Mn<sub>4</sub>CoFe<sub>4</sub> (I4/mmm, #139)
functional: GGA-PBEsol
volume: 10.2 Å³/atom

C<sub>8</sub>H<sub>18</sub>N<sub>2</sub>Te<sub>4</sub> (C2/m, #12), biaxially strained by -1.5% in the (100) plane
functional: r²SCAN+D3(BJ)
volume: 13.7 Å³/atom

ZrHfSi<sub>2</sub>C<sub>4</sub> (P3m1, #156), biaxially strained by +1.5% in the (0001) plane
functional: PET-OMAD-S (machine-learned potential)
volume: 13.4 Å³/atom

Ga<sub>3</sub>Hf<sub>5</sub> (P6<sub>3</sub>/mcm, #193)
functional: PET-OMAD-S (machine-learned potential)
volume: 19.1 Å³/atom
lab value: volume 19.48 Å³/atom (diffraction)

In<sub>6</sub>ZrHf (P4/mmm, #123)
functional: GGA-PBEsol
volume: 21.6 Å³/atom

SnGe<sub>2</sub>Si<sub>13</sub> (P-42m, #111)
functional: r²SCAN
volume: 21.2 Å³/atom

Si<sub>2</sub>CO<sub>6</sub> (C222, #21)
functional: r²SCAN
volume: 11.5 Å³/atom

AgNi8In3 (R3m)
functional: r²SCAN
volume: 13.3 Å³/atom

TiMo (Pmmn)
functional: r²SCAN
volume: 16.1 Å³/atom

Heusler InAu<sub>2</sub>Ce
functional: r²SCAN
volume: 22.5 Å³/atom
lab value: volume 22.28 Å³/atom (diffraction)

Sn2SeSO10 (C2)
functional: GGA-PBEsol
volume: 13.8 Å³/atom

Zn<sub>3</sub>La<sub>5</sub> (P6<sub>3</sub>/mcm, #193)
functional: SevenNet-0 (machine-learned potential)
volume: 30.2 Å³/atom

AlIn<sub>4</sub>N<sub>3</sub>Sb<sub>2</sub> (Imm2, #44)
functional: r²SCAN
volume: 21.1 Å³/atom

SnGaIrCa (Cmc2<sub>1</sub>, #36)
functional: GGA-PBEsol
volume: 20.2 Å³/atom

Ni<sub>2</sub>IrV<sub>2</sub>Si<sub>4</sub> (P3m1, #156), uniaxial [0001] strain of -1%
functional: GGA-PBEsol
volume: 14.0 Å³/atom

Zn<sub>2</sub>PbSeTe<sub>2</sub> (P3m1, #156)
functional: SevenNet-0 (machine-learned potential)
volume: 31.9 Å³/atom

MnGa2Se4 (I-4)
functional: MACE-MPA-0 (machine-learned potential)
volume: 25.8 Å³/atom
lab value: volume 24.76 Å³/atom (diffraction)

omega-phase Ti
functional: HSEsol
volume: 16.5 Å³/atom
lab value: Ti (P63/mmc): volume 17.66 Å³/atom (diffraction)

Al<sub>6</sub>BAs<sub>7</sub> (R3m, #160), biaxially strained by +0.75% in the (0001) plane
functional: r²SCAN
volume: 21.9 Å³/atom

Al2AsBi (I-42d)
functional: r²SCAN
volume: 27.1 Å³/atom

ZnHg<sub>2</sub>CdTe<sub>4</sub> (R3m, #160)
functional: r²SCAN
volume: 33.7 Å³/atom

NiPt<sub>2</sub>Sc (I4/mmm, #139)
functional: PET-OMat-S (machine-learned potential)
volume: 15.3 Å³/atom

MgCa<sub>3</sub>S<sub>4</sub> (Cmmm, #65)
functional: GGA-PBEsol
volume: 21.2 Å³/atom

Ti<sub>4</sub>CaSrO<sub>10</sub> (P1, #1)
functional: r²SCAN
volume: 13.0 Å³/atom